First-principles data

compound & symmetry & case & theory & average volume per atom [A^3/atom] & expt. \\
\hline
Ta2O5 & C2/m & - & GGA-PBE & 18.5 & Ta2O5 (Pmmm): volume = 12.73 Å³/atom (diffraction) \\
EuTiO3 & Pm-3m & - & PET-OMat-S (machine-learned potential) & 12.2 & volume = 11.91 Å³/atom (diffraction) \\
TaNbCN & Pm & (001)-plane biaxial strain: -1% & GGA-PBEsol & 10.8 & - \\
CoNiGeSi & Pmc2$_{1}$ & -1.5% uniaxial deformation along [010] & PET-OMat-S (machine-learned potential) & 12.7 & - \\